{"compound": "Li2CdGeS4", "space_group": "Pmn21", "method": "vdW-DF3-opt2", "formation energy per atom [eV/atom]": -0.90}
{"compound": "AgCs2F4", "space_group": "Cmce", "method": "LAK", "formation energy per atom [eV/atom]": -2.46}
{"compound": "Na2MoO4", "space_group": "Fd-3m", "method": "DFT-LDA", "formation energy per atom [eV/atom]": -2.29, "expt.": "formation enthalpy -1468 kJ/mol (298.15 K, solution calorimetry)"}
{"compound": "NdB6", "space_group": "Pm-3m", "method": "revPBE+D3", "formation energy per atom [eV/atom]": -0.49, "expt.": "formation enthalpy -0.484 eV per atom (at 298 K)"}